Calculated properties

Formula  Space group  System  experiment  Functional  Remark  Result
NiCu₃Al₂  P3m1, trigonal  Zn-for-Al substitution (Zn_{Al}) (site 1 of 4), 8.33% Zn  -  r²SCAN  -  spin polarization around the Fermi energy -16.91 %; maximum spin magnetic moment on a single atom 0.545 Bohr magnetons
tin(II) sulfide  P4/nmm, tetragonal  -  SnS (Pnma): formation enthalpy = -100 kJ/mol (298 K)  GGA-PBEsol  -  ΔEf -0.47 eV per atom
La2S3  R-3c  -  La2S3 (Pnma): volume = 25.78 Å³/atom (diffraction)  B3LYP  -  cell volume per atom 30.8 Å³/atom
C54 titanium disilicide  Fddd, orthorhombic  Ge-for-Si substitution (Ge_{Si}), 1 in 24  -  r²SCAN  -  cell parameter a 4.787 Å; b-axis length 8.239 Å; lattice parameter c 8.539 Å; average nearest-neighbor distance at the 10-coordinate dopant site 2.692 Å; volume change per atom 0.559 %
PtSTe  C2/m, monoclinic  -  -  r²SCAN+D3(BJ)  -  cell parameter a 11.99 Å; b-axis length 3.814 Å; lattice parameter c 6.566 Å
NiCu7Zn4  P-1  Au substituting for Cu (next to 7 Cu, 2 Ni and 3 Zn), 1 in 14  -  GGA-PBEsol  -  substitution energy E_sub -0.05 eV
CdZn₂STeSe  I2₁2₁2₁, orthorhombic  -  -  optPBE-vdW  doubtful: it includes the strain energy of another functional's geometry  ΔEf -0.48 eV per atom
TaRuPt₂  P4/mmm, tetragonal  neutral O interstitial defect (Oᵢ), 32-atom cell  -  OFR2  -  near-Fermi-level density of states (DOS, window half-width ≈ 0.4 eV) 0.584 states/eV per atom